DFT results

[SevenNet-0 (machine-learned potential)] monoclinic NbTa5N6 (Pm), neutral point defect Nb_Ta (site 5 of 5), supercell size: 24 atoms, reference: pure elements: formation energy = 0.18 eV
[PBE] cubic AlNiMnSi (F-43m), (110) facet, thickness t = 4.0 Å: net magnetic moment = 0.78 μB per atom
[r²SCAN] trigonal WSiC2 (P3m1): lattice constant a = 3.107 Å, lattice constant c = 11.09 Å
[MACE-MPA-0 (machine-learned potential)] orthorhombic ordered Hf0.5Ti0.5O2 (Pmn2_1): formation energy = -3.41 eV per atom [experiment: HfTiO4 (orthorhombic alpha-PbO2 type, disordered, Pbcn): formation enthalpy -2034 kJ/mol (powder, 298 K, oxide-melt solution calorimetry with tabulated oxide enthalpies)]
[BLYP] Ti5MoN6 (C2/m) (remark: doubtful: it includes the strain energy of another functional's geometry): formation energy = -1.63 eV per atom
[PBEsol] Ta2NbC3 (I4/mmm), B substituting for C (next to 4 Nb and 2 Ta), 1 in 15: substitution energy = 0.08 eV
[PBE] rhombohedral TiHf2Se6 (R-3), 2D sheet, 1L (remark: doubtful: the gap is so narrow that the bands may be crossed or inverted): theoretical band gap = 0.09 eV
[PBEsol] tetragonal NiCo2Fe (I-4m2), neutral point defect V_Fe, calculated in a cell of 32 atoms (remark: doubtful): density of states within about 0.4 eV of the Fermi level = 1.665 states/eV per atom, spin polarisation near the Fermi level = -13.27 %, net spin moment of the cell = 27.88 μB, largest spin moment on one atom = 2.572 μB
[PBEsol] NbW2Si6 (Fmmm), (001) surface, 13.7 Å film: mean distance to the nearest neighbour = 2.575 Å, distance between the film's outermost nuclei = 11.52 Å, shortest distance between two atoms = 2.506 Å
[PBE] hexagonal RuMo (P-6m2), neutral point defect Mo_Ru, calculated in a cell of 36 atoms: mean outward shift of the defect site's first shell of neighbours = 0.021 Å, largest shift of a host atom = 0.030 Å
[LDA] Sn2CGe (R3m), (11-20) surface, 5.8 Å film: surface energy = 0.49 J/m²
[r2SCAN+D4] monoclinic TeSe (P2), neutral point defect Cu_i, selenium-rich, 24 atoms/cell (remark: doubtful: it includes the strain energy of another functional's geometry): formation energy = 0.71 eV